Compound & Space group & Case & Method & Remark & Result & expt. \\
\hline
CaZrO3 & Cm & -2.4% biaxial strain in the (010) plane & r²SCAN & - & strain energy Es 10.38 meV atom⁻¹; half-trace of the in-plane stress tensor (compression negative) -5.633 GPa & - \\
B20 RuGe & P213 & - & PBE & - & cell length a 4.892 Å; ρ_calc 9.855 g/cm³; mean nearest-neighbour distance 2.467 Å & a = 4.847 Å (X-ray diffraction) \\
ordered NaCl₀.₈Br₀.₂ & R-3m & - & PBE0 & - & calculated minimum direct band gap 6.261 eV & - \\
Mg₂LiIr₃In₂ & P-4m2 & - & r2SCAN+rVV10 & doubtful: it includes the strain energy of another functional's geometry & enthalpy of formation -0.39 eV per atom & - \\
FeSe₂ & P-3m1 & - & revTPSS & not the ground state; doubtful: it includes the strain energy of another functional's geometry & enthalpy of formation -0.23 eV per atom & FeSe2 (Pnnm): formation enthalpy -108.7 kJ/mol (298 K) \\
fluorite-type SnO₂ & - & - & r²SCAN & - & calculated minimum direct band gap 2.217 eV & SnO2 (P42/mnm): band gap 3.6 eV (0 K) \\
V₃Sb₂Se₃ & P-62m & +2.4% uniaxial deformation along [0001] & PBEsol & - & cell length a 7.134 Å; cell length c 3.579 Å; ρ_calc 6.665 g/cm³; mean nearest-neighbour distance 2.552 Å; shortest Se–neighbor distance in the first coordination shell 2.456 Å; longest Se–neighbour distance in the first coordination sphere 2.474 Å & - \\
Ta2NbN3 & P-6 & - & LDA & doubtful: it includes the strain energy of another functional's geometry & enthalpy of formation -1.78 eV per atom & - \\
RuCoAl₂ & I4mm & - & MACE-MPA-0 (machine-learned potential) & - & B0 190 GPa & - \\
LiAuRe₂O₈ & I-4 & - & mBJ & - & electron effective mass 1.27 m_e & - \\
Fe₂Ta₄S₅Se₅ & Cm & spins antiparallel between neighbouring (001) planes & LDA & - & calculated energy gap 0.00 eV & - \\
4H-SnS₂ & - & - & GW (G₀W₀@PBE) & - & calculated minimum direct band gap 2.426 eV & SnS2 (P-3m1): smallest direct gap 2.88 eV (optical measurement) \\